CdHgSTe (space group No. 160) / Stillinger-Weber (force field) / elastic modulus C44: 19.69 GPa / Poisson's ratio (Voigt–Reuss–Hill average): 0.321 / vL (polycrystal): 3.417 km/s / transverse sound velocity vt of the polycrystalline aggregate: 1.753 km/s / Debye temperature ΘD from the average sound velocity: 190.0 K
Ga2TeSe (space group R3m) / PET-OMat-S+D3(BJ) (machine-learned potential) / elastic modulus C44: 11.52 GPa / Poisson's ratio (Voigt–Reuss–Hill average): 0.234
CsNaCl2 (space group No. 166) / PET-OMAD-S (machine-learned potential) / elastic modulus C44: 13.54 GPa
CoAg (space group P-6m2) / PET-OMat-S (machine-learned potential) / elastic modulus C44: 32.19 GPa
BeMg2S2Se (space group No. 156) / MACE-MPA-0 (machine-learned potential) / elastic modulus C44: 9.43 GPa / Poisson's ratio (Voigt–Reuss–Hill average): 0.377 / vL (polycrystal): 5.401 km/s / transverse sound velocity vt of the polycrystalline aggregate: 2.403 km/s / Debye temperature ΘD from the average sound velocity: 289.8 K
In6N5P (space group No. 156) / PET-OMAD-S (machine-learned potential) / elastic modulus C44: 36.70 GPa
thorium monocarbide (ThC) (space group No. 225), at the lattice parameters of ThN / rVV10 / elastic modulus C44: 73.75 GPa / Poisson's ratio (Voigt–Reuss–Hill average): 0.304 / vL (polycrystal): 5.022 km/s / transverse sound velocity vt of the polycrystalline aggregate: 2.664 km/s / Debye temperature ΘD from the average sound velocity: 339.8 K [experiment: unstrained ThC (Fm-3m): Debye temperature 262 K (calorimetric, heat capacity)]
Ru2Ni5Ge2Si2 (space group No. 156) / MACE-MPA-0 (machine-learned potential) / elastic modulus C44: 23.98 GPa / Poisson's ratio (Voigt–Reuss–Hill average): 0.392 / vL (polycrystal): 5.190 km/s / transverse sound velocity vt of the polycrystalline aggregate: 2.190 km/s / Debye temperature ΘD from the average sound velocity: 314.4 K
ZrSSe (space group No. 156) / SevenNet-0+D3(BJ) (machine-learned potential) / elastic modulus C44: 12.44 GPa
Sr2HfPbO6 (space group P4/m) / MACE-MPA-0 (machine-learned potential) / elastic modulus C44: 76.25 GPa / Poisson's ratio (Voigt–Reuss–Hill average): 0.262 / vL (polycrystal): 5.595 km/s / transverse sound velocity vt of the polycrystalline aggregate: 3.179 km/s / Debye temperature ΘD from the average sound velocity: 430.4 K
Hf2SnSiO8 (space group No. 119) / DFT-PBE / elastic modulus C44: 58.88 GPa
YRu3GaBi (space group No. 187) / SevenNet-l3i5 (machine-learned potential) / elastic modulus C44: 42.80 GPa
HgPbBi2 (space group No. 156) / PET-MAD-S 1.6 (machine-learned potential) / elastic modulus C44: 3.27 GPa / Poisson's ratio (Voigt–Reuss–Hill average): 0.409 / vL (polycrystal): 2.243 km/s / transverse sound velocity vt of the polycrystalline aggregate: 0.879 km/s / Debye temperature ΘD from the average sound velocity: 86.80 K
Cs2BaSnI6 (space group No. 83) / PET-OMat-S (machine-learned potential) / elastic modulus C44: 3.63 GPa
In4NSb3 (space group No. 115) / PET-MAD-S 1.6 (machine-learned potential) / elastic modulus C44: 28.49 GPa / Poisson's ratio (Voigt–Reuss–Hill average): 0.327 / Vickers hardness HV from an empirical formula: 3.271 GPa / vL (polycrystal): 3.737 km/s / transverse sound velocity vt of the polycrystalline aggregate: 1.896 km/s / Debye temperature ΘD from the average sound velocity: 206.2 K
KBiHf2O6 (space group No. 123) / SevenNet-0 (machine-learned potential) / elastic modulus C44: 63.81 GPa / Poisson's ratio (Voigt–Reuss–Hill average): 0.296 / vL (polycrystal): 5.702 km/s / transverse sound velocity vt of the polycrystalline aggregate: 3.070 km/s / Debye temperature ΘD from the average sound velocity: 423.0 K
2H-aluminium phosphide / PET-MAD-S 1.6 (machine-learned potential) / elastic modulus C44: 39.79 GPa
SrPbSe2 (space group No. 166), at the lattice parameters of CaPbSe2 / MACE-MPA-0 (machine-learned potential) / elastic modulus C44: 45.84 GPa / Poisson's ratio (Voigt–Reuss–Hill average): 0.304 / vL (polycrystal): 3.851 km/s / transverse sound velocity vt of the polycrystalline aggregate: 2.045 km/s / Debye temperature ΘD from the average sound velocity: 222.6 K
Hf3SiNb2N6 (space group No. 164) / MACE-MPA-0 (machine-learned potential) / elastic modulus C44: 122.6 GPa / Poisson's ratio (Voigt–Reuss–Hill average): 0.332 / vL (polycrystal): 5.957 km/s / transverse sound velocity vt of the polycrystalline aggregate: 2.986 km/s / Debye temperature ΘD from the average sound velocity: 447.9 K
Cd3Zn3Se2Te4 (space group P3m1) / Stillinger-Weber (force field) / elastic modulus C44: 18.70 GPa
B1 scandium antimonide / DFT-PBE / elastic modulus C44: 23.78 GPa
Na2BiSbO6 (space group No. 146) / MACE-MPA-0 (machine-learned potential) / elastic modulus C44: 20.38 GPa / Poisson's ratio (Voigt–Reuss–Hill average): 0.294 / vL (polycrystal): 4.501 km/s / transverse sound velocity vt of the polycrystalline aggregate: 2.430 km/s / Debye temperature ΘD from the average sound velocity: 333.8 K
ThCo2Ge2 (space group P4/nmm) / SevenNet-0 (machine-learned potential) / elastic modulus C44: 32.91 GPa / Poisson's ratio (Voigt–Reuss–Hill average): 0.410 / vL (polycrystal): 4.227 km/s / transverse sound velocity vt of the polycrystalline aggregate: 1.654 km/s / Debye temperature ΘD from the average sound velocity: 218.4 K
Ni2Cu2CdGe (space group No. 187) / PET-OMat-S (machine-learned potential) / elastic modulus C44: 10.74 GPa / Poisson's ratio (Voigt–Reuss–Hill average): 0.413 / vL (polycrystal): 4.305 km/s / transverse sound velocity vt of the polycrystalline aggregate: 1.655 km/s / Debye temperature ΘD from the average sound velocity: 235.1 K
chalcopyrite zinc tin phosphide / CHGNet 0.3.0 (machine-learned potential) / elastic modulus C44: 13.04 GPa / Poisson's ratio (Voigt–Reuss–Hill average): 0.410 / vL (polycrystal): 4.178 km/s / transverse sound velocity vt of the polycrystalline aggregate: 1.629 km/s / Debye temperature ΘD from the average sound velocity: 192.7 K [experiment: Debye temperature 352 K (chalcopyrite)]
In5PAs4 (space group No. 82) / GFN1-xTB (tight binding) / elastic modulus C44: 21.33 GPa / Poisson's ratio (Voigt–Reuss–Hill average): 0.369 / Vickers hardness HV from an empirical formula: 2.394 GPa / vL (polycrystal): 3.760 km/s / transverse sound velocity vt of the polycrystalline aggregate: 1.711 km/s / Debye temperature ΘD from the average sound velocity: 189.7 K
WNb3 (space group R-3m) / PET-OMAD-S (machine-learned potential) / elastic modulus C44: 41.78 GPa / Poisson's ratio (Voigt–Reuss–Hill average): 0.403 / vL (polycrystal): 4.481 km/s / transverse sound velocity vt of the polycrystalline aggregate: 1.809 km/s / Debye temperature ΘD from the average sound velocity: 237.2 K
CoCuAl (space group No. 156) / EAM (force field) (remark: doubtful: it relaxed to a cell whose proportions differ from the given one's by over 8%) / elastic modulus C44: 25.55 GPa / Poisson's ratio (Voigt–Reuss–Hill average): 0.338 / vL (polycrystal): 4.413 km/s / transverse sound velocity vt of the polycrystalline aggregate: 2.186 km/s / Debye temperature ΘD from the average sound velocity: 309.8 K
WCo2Cu (space group No. 156) / EAM (force field) / elastic modulus C44: 34.27 GPa / Poisson's ratio (Voigt–Reuss–Hill average): 0.412 / vL (polycrystal): 3.687 km/s / transverse sound velocity vt of the polycrystalline aggregate: 1.426 km/s / Debye temperature ΘD from the average sound velocity: 203.7 K
CdSiTe2 (space group No. 187) / DFT (LDA) / elastic modulus C44: 13.23 GPa
RhCuAl (space group No. 156) / MACE-MPA-0 (machine-learned potential) / elastic modulus C44: 53.23 GPa
ZnZrI6 (space group R3) / PET-OMat-S+D3(BJ) (machine-learned potential) / elastic modulus C44: 6.68 GPa